Within r²SCAN+rVV10, RuOsTe₄ (P2₁/c, #14) is found to have a B_0 of 135 GPa. Within G0W0 with the Bethe-Salpeter equation (from r²SCAN), α-LiAlO2 (R-3m) is found to have an energy of the lowest-lying direct excitonic state at the G₀W₀+BSE level of 9.45 eV and a calculated binding energy of the exciton associated with the optical gap of 0.76 eV. A neutral vacancy on the N sublattice (V_{N}) in Sr₃Al₂N₄ (Pnna, #52) (N-rich) was studied in r2SCAN meta-GGA, where its energy of formation equals 3.89 eV. Within r²SCAN+rVV10, K₂Y₂Se₃ (R3̄m, #166) is found to have a total magnetic moment per atom of 0.00 μ_B/atom. Within DFT (PBEsol), AgAl₂O₄ (P2₁/m, #11) is found to have a modulus of elasticity in tension of 127 GPa. Within r²SCAN+rVV10, RaPb₂TeSe₂ (P3̄m1, #164) is found to have a formation energy per atom of -1.11 eV atom⁻¹. Within r2SCAN meta-GGA, MgTi₂N (P3̄m1, #164) (remark: the magnetic order is undecided) is found to have a total magnetic moment per atom of 0.02 μ_B/atom. Sm₂MnRhO₆ (P1̄, #2) was studied in r²SCAN+U (remark: 4f moments left out), where its total magnetic moment per atom equals 0.00 μ_B/atom. Interstitial H in InAlSb2 (I-42d) was studied in r²SCAN+rVV10, against HSE06's band edges, where its donor ionisation energy (E_C − E_D) equals 0.82 eV, its acceptor charge transition level referenced to the VBM equals 0.51 eV, its energy separation between the deepest defect level and the nearest band edge equals 0.51 eV and its E_f(H_i⁺, E_F = E_VBM) equals 1.40 eV. Within r2SCAN meta-GGA, the KMo₂O₅ (001) surface (Immm, #71) is found to have a γ_surf of 0.27 J/m^2. As measured, SiC (Cmc21) has a volume of 10.35 Å³/atom (292 K, diffraction). Within r2SCAN meta-GGA, SiC (Cmc2₁, #36) is found to have an average volume per atom of 11.0 Å3/atom. Within r2SCAN meta-GGA, orthorhombic ZnTa₂O₆ is found to have a r2SCAN electronic dielectric constant of 4.66. NaHf2SnB3 (P-3m1) was studied in r2SCAN meta-GGA, where its mass density equals 8.43 g/cm³, its E_compound − E_competing phases equals 76 meV per atom, its cohesive energy E_c equals 5.82 eV atom⁻¹ and its density of states at the Fermi level equals 0.17 per eV per atom. Within HSE06 hybrid DFT, TlBa₂NbO₆ (Fm3̄m, #225) is found to have a formation energy per atom of -2.40 eV atom⁻¹. In experiments on MnF2 (P42/mnm), the formation enthalpy is -795.5 kJ/mol, or -2.748 eV/atom (298 K). MnF2 (Pbcn) was studied in r²SCAN+U, where its formation energy per atom equals -2.95 eV atom⁻¹. Within HSE06 hybrid DFT, CaLaAl₃S₇ (P2₁, #4) is found to have a total magnetic moment per atom of 0.00 μ_B/atom.